MnTe (space group Fm-3m), spins alternating (111) planes | TPSS | maximum atom-resolved spin moment 4.044 μB [experiment: MnTe (P63/mmc): ordered moment 4.62 μB (single crystal, for Mn, 2 K, single-crystal neutron diffraction)]